Computed values

Task: estimate the GGA-PBE result for Cu3TeS3Cl (space group R3m) (remark: doubtful).
Answer: mean electronic relative permittivity 10.28 and long-wavelength refractive index (mean over directions) 3.207

Q: What does rev-vdW-DF2 give for ordered MoS1.25Se0.25Te0.5 (space group P3m1, trigonal)?
A: The energy of formation is -0.75 eV per atom.

Q: What does HSE06@PBE give for Ta2O5 (space group Cmmm, orthorhombic)?
A: The calculated smallest direct gap is 4.581 eV.
When Ta2O5 (Amm2) is measured, the band gap is 4.0 eV (powder, diffuse reflectance).

Q: What does WC give for Ti2Ta2NbCo5 (space group P4/mmm, tetragonal)?
A: The density of states within about 0.2 eV of the Fermi level is 1.145 states/eV per atom.

Q: What does PET-MAD-S 1.6 (machine-learned potential) give for Pb2SSe (space group C2/m) (+3% biaxial strain in the (001) plane)?
A: The volume is 29.1 Å³ per atom.

Task: estimate the GGA-PBE result for YLuAl2O6 (space group P-3m1) (+0.8% biaxial strain in the (0001) plane) (remark: doubtful).
Answer: mean electron mass 0.06 electron masses

Task: estimate the HSEsol result for KBiF4 (space group Cmmm, orthorhombic) (on the lattice of AgBiF4).
Answer: calculated smallest direct gap 5.187 eV

Q: What does GGA-PBE give for FeCo9 (space group P-6m2, hexagonal) (+1.5% uniaxial strain along [1-100])?
A: The density of states within about 0.2 eV of the Fermi level is 0.949 states/eV per atom, the spin polarisation near the Fermi level is -63.66 %, the largest spin moment on one atom is 2.406 μB, the energy relative to the unstrained cell is 1.412 meV/atom and the uniaxial stress, positive in tension is 2.970 GPa.

Task: estimate the r²SCAN result for Au2SiP2 (space group Cmcm, orthorhombic) (at 4.5 GPa).
Answer: volume 18.9 Å³ per atom

Q: What does GGA-PBEsol give for HfW2NbC4 (space group Pmm2, orthorhombic)?
A: The density is 12.83 g/cm³, the mean distance to the nearest neighbour is 2.188 Å, the lattice constant a is 2.994 Å, the lattice constant b is 5.700 Å, the lattice constant c is 5.211 Å and the mean distance from the Hf site to its 6 nearest neighbours is 2.315 Å.

Task: estimate the mBJ result for ordered AuAlSe1.5Te0.5 (space group C2, monoclinic).
Answer: calculated smallest direct gap 1.508 eV

Task: estimate the PBE+D3(BJ) result for TaMo3S5Te3 (space group Pm, monoclinic) (+2.4% uniaxial strain along [100]).
Answer: density of states within about 0.4 eV of the Fermi level 0.294 states/eV per atom, energy relative to the unstrained cell 4.812 meV/atom and uniaxial stress, positive in tension 3.384 GPa

Task: estimate the GGA-PBE result for A15 V3As (space group Pm-3n, cubic) (+1% biaxial strain in the (110) plane).
Answer: volume 13.4 Å³ per atom

Q: What does PBE+U give for Hg3NiF8 (space group Cmcm, orthorhombic)?
A: The net moment is 0.00 μB per atom.

Task: estimate the SevenNet-l3i5 (machine-learned potential) result for ordered Hf0.5Zr0.5N (space group Cm, monoclinic).
Answer: shear modulus (Hill average) 122.8 GPa, Young's modulus (Hill average) 317.1 GPa, highest zone-centre vibration of the computed cell 502.4 cm⁻¹, energy relative to the C2/m order with 50% unlike pairs -0.454 meV/atom, Poisson's ratio (Hill average) 0.291 and longitudinal speed of sound in a polycrystal 6.349 km/s

Q: What does GGA-PBE give for a sheet of ZrSeS?
A: The electron affinity is 5.17 eV.

Task: estimate the MACE-MPA-0 (machine-learned potential) result for CsNa2 (space group P63/mmc, hexagonal).
Answer: energy of formation 0.00 eV per atom

Task: estimate the GFN1-xTB (tight binding) result for HfSi5N8 (space group F-43m, cubic).
Answer: lowest optical phonon at the zone centre (negative if imaginary) 148.0 cm⁻¹

Q: What does GGA-PBEsol give for MgRuP2 (space group R3m, rhombohedral) (remark: doubtful: the average over energy may be far from the value at the Fermi level itself, and can even change the other way)?
A: The density of states within about 0.2 eV of the Fermi level is 0.814 states/eV per atom.

Task: estimate the PET-MAD-S 1.6 (machine-learned potential) result for NaAgBr2 (space group P3m1, trigonal).
Answer: lowest optical phonon at the zone centre (negative if imaginary) 26.27 cm⁻¹

Task: estimate the GGA-PBEsol result for TbSnAs (space group P-6m2, hexagonal).
Answer: net moment 1.91 μB per atom

Task: estimate the MACE-MPA-0 (machine-learned potential) result for alpha-Sn (space group Fd-3m, cubic) (+1% biaxial strain in the (111) plane, other dimensions held).
Answer: energy relative to the unstrained cell 1.746 meV/atom and mean in-plane stress, positive in tension 0.761 GPa

Task: estimate the r²SCAN result for CuPbF6 (space group P-1, triclinic) (+0.75% shear strain between [001] and [100]).
Answer: net moment 0.12 μB per atom

Q: What does GGA-PBEsol give for ordered AlAs0.125P0.375Sb0.5 (space group R3m, rhombohedral) (+2% uniaxial strain along [11-20]) (remark: doubtful: the gap is so narrow that the bands may be inverted)?
A: The mean electron mass is 0.15 electron masses.

Q: What does HSE06@PBE give for SnSeS (space group P3m1)?
A: The calculated band gap is 1.38 eV.
In the lab, SnSeS (alloy, P-3m1) shows a band gap of 1.59 eV (nanostructure, diffuse reflectance).

Task: estimate the GW (G₀W₀@PBE) result for AsCuS2 (space group P3m1).
Answer: calculated band gap 0.65 eV

Task: estimate the r²SCAN result for YIn4N5 (space group I4/m, tetragonal) (+0.75% biaxial strain in the (001) plane).
Answer: strain normal to the (001) plane -0.652 %

Q: What does HSE06@PBE give for Cd2SnSiN4 (space group Pc)?
A: The calculated band gap is 1.62 eV.

Q: What does HSE06@PBE give for Sr3Hf2ZrO9 (space group P4/mmm, tetragonal)?
A: The calculated band gap is 5.39 eV.

Q: What does AM05 give for ordered Ge1.5Si1.5N4 (space group C2, monoclinic)?
A: The mean electron mass is 0.39 electron masses.

Task: estimate the PET-OMat-S (machine-learned potential) result for Si7C (space group P-43m) (+3.6% shear strain between [110] and [001]).
Answer: energy relative to the unstrained cell 5.544 meV/atom and shear stress 2.645 GPa

Task: estimate the PET-OMAD-S (machine-learned potential) result for AuSbTe2 (space group R3m, rhombohedral) (-1.5% biaxial strain in the (11-20) plane).
Answer: energy relative to the unstrained cell 3.268 meV/atom and mean in-plane stress, positive in tension -1.343 GPa